DFT results

Calculations on the (100) surface of platinum nickel silicide PtNiSi₂ (Pmn2₁) (8.8 Å thin film) with PBEsol (remark: doubtful: it includes the strain energy of another functional's geometry) yield a surface energy of 1.85 J/m². Calculations on orthorhombic perovskite KNbO₃ with rSCAN yield a calculated widest gap near the Fermi level of 2.542 eV and a calculated gap between filled and empty levels of 2.542 eV. Experiment gives MnTe2 (Pa-3) a volume of 27.89 Å³/atom (diffraction). With PBE, we obtain for the manganese telluride MnTe₂ (Pa3̄) (remark: doubtful) a volume of 24.5 Å³ per atom. With PBE, we obtain for the (010) surface of tantalum tungsten oxide TaWO₄ (Cmmm) (14.2 Å thin film) a surface energy of 1.20 J/m².